Simulation summary

1. Y3AlN4 (R-3m), O substituting for N (next to 6 Y), 1 in 16: PBEsol lattice constant a 3.314 Å, c 32.13 Å, average distance from the dopant site to its 6 nearest neighbors 2.412 Å, change in average atomic volume -0.584 %
2. Sr2HfRuO6 (I4/m), N substituting for O (6-fold site), 8.33% N: PBEsol lattice constant a 5.624 Å, c 8.028 Å, average distance from the dopant site to its 2 nearest neighbors 1.963 Å, change in average atomic volume 0.153 %
3. Zn3SSe2 (P3m1): PBE lattice constant a 3.982 Å, c 9.760 Å, volumetric mass density 4.785 g/cm³, mean nearest-neighbour (NN) spacing 2.415 Å, min. internuclear distance 2.355 Å
4. CoNiSi4 (R-3m): PBE lattice constant a 3.802 Å, c 37.40 Å
5. WMoSi2C4 (P3m1), point defect Al(Si) (site 1 of 2), 1 in 8: r2SCAN lattice constant a 3.117 Å, c 11.01 Å, average distance from the dopant site to its 4 nearest neighbors 1.997 Å, change in average atomic volume 0.846 %
6. InGaP2 (Cm), point defect As(P) (site 2 of 6), 1 in 18: r2SCAN lattice constant a 13.53 Å, length of lattice vector b 3.996 Å, c 11.46 Å, average distance from the dopant site to its 4 nearest neighbors 2.452 Å, change in average atomic volume 0.679 %
7. PbFCl-type SrFBr: PBEsol lattice constant a 4.176 Å, c 7.294 Å, volumetric mass density 4.870 g/cm³, mean nearest-neighbour (NN) spacing 2.725 Å, min. internuclear distance 2.489 Å; vs experiment: a = 4.218, c = 7.337 Å
8. HfZrO4 (hafnium zirconate) (Pmmn): PBEsol lattice constant a 3.576 Å, length of lattice vector b 3.576 Å, c 10.34 Å
9. Al2AsSb (F-43m), point defect Si(As), 25% Si: PBEsol lattice constant a 11.84 Å, average distance from the dopant site to its 4 nearest neighbors 2.446 Å, change in average atomic volume -0.355 %
10. FeNiB (Fmmm): PBEsol lattice constant a 4.148 Å, length of lattice vector b 6.969 Å, c 7.123 Å, volumetric mass density 8.088 g/cm³, mean nearest-neighbour (NN) spacing 2.108 Å, min. internuclear distance 2.074 Å
11. NbTi3Si4 (Pmmm): LDA lattice constant a 3.523 Å, length of lattice vector b 4.261 Å, c 7.536 Å
12. Cd3Zn3S5Se (P3m1): PBEsol lattice constant a 3.963 Å, c 19.79 Å
13. GeSiO4 (C2): PBE lattice constant a 9.007 Å, length of lattice vector b 5.108 Å, c 8.498 Å
14. Hf3Zr3N4O6 (Cm), Si substituting for N (site 4 of 4), 1 in 8: PBE lattice constant a 10.63 Å, length of lattice vector b 4.056 Å, c 10.71 Å, change in average atomic volume 0.601 %
15. HgZnS2 (R3m): PBE lattice constant a 4.026 Å, c 20.00 Å, volumetric mass density 5.859 g/cm³, mean nearest-neighbour (NN) spacing 2.416 Å, min. internuclear distance 2.339 Å
16. K2MgH2F2 (I4/mmm): PBEsol lattice constant a 4.023 Å, c 13.31 Å, volumetric mass density 2.196 g/cm³, mean nearest-neighbour (NN) spacing 2.216 Å, min. internuclear distance 1.998 Å